Q: What does GW (G₀W₀@r²SCAN) give for ZnTe (P6422) (-1.2% biaxial strain in the (11-20) plane)?
A: The calculated smallest direct gap is 1.399 eV.
In experiments on unstrained ZnTe (zincblende, F-43m), the band gap is 2.3 eV.

Q: What does HSE06 give for monoclinic Zn3AsCl2Br (Pm)?
A: The calculated smallest direct gap is 2.152 eV.

Task: estimate the HSE06 result for CdGe2Br6 (C2/m).
Answer: calculated smallest direct gap 3.395 eV, hole mass (harmonic mean over directions) 1.423 m_e and median energy of the optical transitions 6.202 eV

Q: What does r²SCAN give for C40 moly disilicide (-1.5% axial strain in the [0001] direction) (remark: doubtful: the gap is so narrow that the bands may be crossed or inverted)?
A: The calculated smallest direct gap is 0.618 eV.

Task: estimate the HSE06 result for ZnMg4Se2Te3 (C2/m).
Answer: calculated smallest direct gap 1.562 eV

Task: estimate the PBEsol result for Li8SnPbO8 (Amm2).
Answer: calculated smallest direct gap 1.864 eV

Q: What does GW (G₀W₀@PBE) give for AgF2H (R-3m)?
A: The calculated smallest direct gap is 4.551 eV.

Q: What does r²SCAN give for orthorhombic gallium orthotantalate (GaTaO4) (Cmmm)?
A: The calculated smallest direct gap is 2.542 eV.

Task: estimate the rev-vdW-DF2 result for monoclinic Pb5Se2I6 (C2/m).
Answer: calculated smallest direct gap 1.563 eV

Task: estimate the BEEF-vdW result for tetragonal Mg3Cd2ZnSe6 (P-4m2).
Answer: calculated smallest direct gap 1.531 eV

Q: What does HSEsol give for hexagonal GePBr (P63mc) (at 1 GPa)?
A: The calculated smallest direct gap is 1.510 eV.

Q: What does HSE06@PBE give for tetragonal CdSn3O4 (P4mm)?
A: The calculated smallest direct gap is 1.808 eV.

Task: estimate the r²SCAN result for tetragonal digallium pentatelluride (Ga2Te5) (I4/m) (+2% axial strain in the [100] direction).
Answer: calculated smallest direct gap 1.390 eV
In the lab, Ga2Te5 (I4/m) shows a smallest direct gap of 1.36 eV (film, optical absorption corrected for scattering).

Task: estimate the DD-r²SCANH result for orthorhombic CZSiS (Cu2ZnSiS4) (Pmn21) (+0.75% axial strain in the [001] direction).
Answer: calculated smallest direct gap 2.780 eV and median energy of the optical transitions 7.303 eV
In experiments on unstrained Cu2ZnSiS4 (wurtz-stannite, Pmn21), the smallest direct gap is 3.32 eV (300 K).

Task: estimate the M08-SO result for cubic beryllium telluride (BeTe) (F-43m) (-2.4% axial strain in the [110] direction).
Answer: calculated smallest direct gap 6.271 eV
When unstrained BeTe (zinc blende, F-43m) is measured, the smallest direct gap is 4.1 eV (300 K, optical reflection).

Task: estimate the HSE06 result for phenacite-type trigermanium tetranitride ((11-20) biaxial strain, ε_∥ = +3%, ε_⊥ = 0).
Answer: calculated smallest direct gap 3.169 eV, hole mass (harmonic mean over directions) 1.520 m_e, energy relative to the unstrained cell 30.74 meV/atom and mean in-plane stress, positive in tension 12.90 GPa

Task: estimate the GLLB-SC result for trigonal elemental sulfur (S) (P3221) (at 1 GPa).
Answer: calculated smallest direct gap 3.627 eV

Task: estimate the optB86b-vdW result for rhombohedral ScGeSbSe4 (R3m) (biaxial ε_∥ = +0.8%, (0001) plane).
Answer: calculated smallest direct gap 0.198 eV

Q: What does r²SCAN give for high-temperature tetragonal niobyl phosphate?
A: The calculated smallest direct gap is 3.998 eV.

Q: What does evGW0@PBEsol give for orthorhombic Ti2N2S (Cmc21) (-1% axial strain in the [001] direction)?
A: The calculated smallest direct gap is 3.152 eV.

Q: What does EV93 give for tetragonal Cd2TiO4 (P4322) (fixed Zn2TiO4 cell)?
A: The calculated smallest direct gap is 2.455 eV.

Q: What does HSE06 give for monoclinic Ag2AlGaO4 (P2/m)?
A: The calculated smallest direct gap is 2.457 eV.

Task: estimate the HISS+SOC result for monoclinic stannous selenide (SnSe) (P21/m).
Answer: calculated smallest direct gap 1.174 eV and hole mass (harmonic mean over directions) 0.149 m_e
Experiment gives SnSe (orthorhombic (GeS-type, Pnma)) a smallest direct gap of 1.07 eV (single crystal, 20 K, photoreflectance). Experiment gives SnSe (orthorhombic, Pnma) a hole mass of 0.15 m_e (density-of-states).

Q: What does CAM-B3LYP give for cubic Mg6TiO8 (Fm-3m)?
A: The calculated smallest direct gap is 8.828 eV.